C6H4N3NaO3S (P21/c): theory against experiment

Volume
- calculated, r²SCAN+rVV10: 11.69 Å³/atom
- experiment: 12.19 Å³/atom (193 K, diffraction)